- InGaAlP$_3$ in P6$_3$mc: DFT (LDA) (remark: doubtful: it includes the strain energy of another functional's geometry) energy of formation -0.37 eV per atom
- 4H-Ge in P63/mmc, -1.5% biaxial strain in the (0001) plane: PBE0 theoretical smallest direct gap 1.153 eV
- ordered Mg$_{0.4}$Zn$_{0.6}$O in Imm2, +1% biaxial strain in the (001) plane: MACE-MPA-0 (machine-learned potential) energy relative to the unstrained cell 0.806 meV/atom, mean in-plane stress, positive in tension 1.021 GPa
- Gd$_2$HgSi$_3$ in P6/mmm: PBE+U lattice constant a 8.403 Å, lattice constant c 4.143 Å
- breithauptite (nickel antimonide): DFT (PBEsol) volume 16.8 Å³ per atom [expt.: volume = 17.28 Å³/atom (diffraction)]
- Li$_2$TaNbO$_6$ in R3, +1.2% shear strain between [0001] and [1-100]: DFT (PBE) (remark: doubtful) hole mass (harmonic mean over directions) 1.775 m_e
- scandium chromite in P4mm, at 6 GPa: DFT (PBEsol) volume 10.6 Å³ per atom
- iron monosilicide in P2$_1$3, on the lattice of RuSi: DFT (PBE) density of states within about 0.2 eV of the Fermi level 0.867 states/eV per atom, spin polarisation near the Fermi level -76.51 %, largest spin moment on one atom 1.193 μB
- In2PSb in P3m1, -1% biaxial strain in the (0001) plane: DFT (LDA) density of states within about 0.2 eV of the Fermi level 0.054 states/eV per atom, energy relative to the unstrained cell 2.084 meV/atom, mean in-plane stress, positive in tension -1.162 GPa
- Sc$_2$InAlN$_4$ in P2/m, +2.25% uniaxial strain along [001], other dimensions held: DFT (PBE) (remark: doubtful) hole mass (harmonic mean over directions) 0.812 m_e
- lanthanum chromium oxide in Pm$\bar{3}$m: optB86b-vdW (remark: not the ground state) net moment 0.60 μB per atom
- AlInO$_3$ in R3c: DFT (LDA) hole mass (harmonic mean over directions) 2.708 m_e
- cobalt in Fm$\bar{3}$m: LDA+SOC net moment 1.59 μB per atom [expt.: saturation moment per atom = 1.7 μB (fcc, approximate value)]
- Zn$_2$HfGeO$_6$ in R3: DFT (PBE) (remark: doubtful: it includes the strain energy of another functional's geometry) energy of formation -2.01 eV per atom
- WAsBr in P$\bar{6}$m2, on the lattice of WPBr: rev-vdW-DF2 density of states within about 0.2 eV of the Fermi level 0.791 states/eV per atom
- CdSbS$_2$Br in C2/m, -3% uniaxial strain along [100]: DFT (r2SCAN) longest distance from S to its first shell of neighbours 2.984 Å, mean transverse strain 0.793 %
- PdCu$_2$Sn in P$\bar{6}$m2: PET-OMat-S (machine-learned potential) energy of formation 0.04 eV per atom
- ZrS2 in Pca21: hybrid DFT (HSE06) theoretical smallest direct gap 2.027 eV
- tungsten semicarbide in P$\bar{3}$1m, -1.5% biaxial strain in the (0001) plane: DFT (r2SCAN) volume 12.3 Å³ per atom
- MnPtIn in P6$_3$/mmc: DFT (PBE) mean distance to the nearest neighbour 2.726 Å, lattice constant a 4.619 Å, lattice constant c 5.692 Å, mean distance from the In site to its 11 nearest neighbours 2.893 Å
- Cd$_3$Zn$_3$SSe$_5$ in P3m1: RPBE mean electron mass 0.10 electron masses
- ordered Sn$_{0.5}$Ge$_{0.25}$Si$_{0.25}$ in P$\bar{4}$m2, +1% biaxial strain in the (001) plane: PBE+D3(BJ) (remark: without LO-TO splitting) top optical phonon 325 cm⁻¹
- cadmium metastannate in C2/m: DFT (r2SCAN) energy of formation -1.57 eV per atom
- TiSiC$_2$ in R3m: DFT (r2SCAN) lowest optical phonon at the zone centre (negative if imaginary) 180.5 cm⁻¹, mean electronic relative permittivity 11.58, long-wavelength refractive index (mean over directions) 3.404